We ran DFT-r2SCAN on Te$_{4}$O$_{11}$F$_{2}$ in C2 and found that its compression modulus is 117 GPa. When Au$_{2}$AgGd$_{2}$ in I4mm is calculated with DFT-r2SCAN, the compression modulus is 89 GPa. When ilmenite-type zinc metasilicate is calculated with DFT-r2SCAN, the compression modulus is 215 GPa. When ZnSiO3 (R-3) is measured, the bulk modulus is 216 GPa (powder, static compression to 12 GPa). We ran DFT-r2SCAN on CoTiP in P-62m and found that its compression modulus is 215 GPa. When BaNi(CO3)2 in P-31c is calculated with DFT-r2SCAN, the compression modulus is 89 GPa. When alpha-tungsten monoboride in I4$_{1}$/amd is calculated with DFT-r2SCAN, the compression modulus is 362 GPa. When it is measured, the bulk modulus is 381 GPa (powder, radial X-ray diffraction in a diamond anvil cell to 36 GPa). We ran DFT-r2SCAN on EuIrIn4 in Cmcm and found that its compression modulus is 69 GPa. When FeO(OH) (iron(III) oxyhydroxide) in Pca2$_{1}$ is calculated with DFT-r2SCAN, the compression modulus is 154 GPa. As measured, FeO(OH) (goethite, Pnma) has a bulk modulus of 120 GPa (298 K, second-order Birch-Murnaghan fit, K' fixed at 4, diamond anvil cell XRD). When VTiF$_{6}$ in P-1 is calculated with r²SCAN+U, the compression modulus is 18 GPa. We ran DFT-r2SCAN on Cd$_{2}$Eu in Imma and found that its compression modulus is 40 GPa. We ran r²SCAN+rVV10 on RhScNaAs in F-43m and found that its compression modulus is 111 GPa. We ran DFT-r2SCAN on Sb6O13 in C2 and found that its compression modulus is 115 GPa. When La4NiPtSb4 in P21/m is calculated with DFT-r2SCAN, the compression modulus is 75 GPa. When B3 calcium monotelluride is calculated with r²SCAN+rVV10, the compression modulus is 28 GPa. As measured, CaTe (Fm-3m) has a bulk modulus of 42 GPa (powder). When ZnMgBa in Pnma is calculated with DFT-PBE, the compression modulus is 20 GPa. We ran DFT-r2SCAN on HfCrGe in I4/mmm and found that its compression modulus is 128 GPa. We ran DFT-r2SCAN on Co$_{2}$CrMo$_{3}$B$_{4}$ in C2 and found that its compression modulus is 286 GPa. When CeIr2Si2 in P4/nmm is calculated with DFT-r2SCAN, the compression modulus is 178 GPa. We ran r²SCAN+rVV10 on CsK2As in Fm-3m and found that its compression modulus is 18 GPa. We ran r²SCAN+rVV10 on α-titanium nitride bromide and found that its compression modulus is 49 GPa. We ran DFT-PBE on Al$_{3}$Pt$_{5}$ in Cmmm and found that its compression modulus is 203 GPa. We ran r²SCAN+rVV10 on KVO$_{3}$ (potassium vanadium trioxide) in Pbcm and found that its compression modulus is 37 GPa. In experiments on it, the bulk modulus is 84.7 GPa (single crystal, isothermal, linear P-V fit, single-crystal XRD). When Cu$_{3}$BO$_{3}$ (copper(I) borate) in R-3c is calculated with DFT-r2SCAN, the compression modulus is 92 GPa. When Al$_{3}$MoTi$_{4}$ in R-3m is calculated with DFT-PBE, the compression modulus is 130 GPa.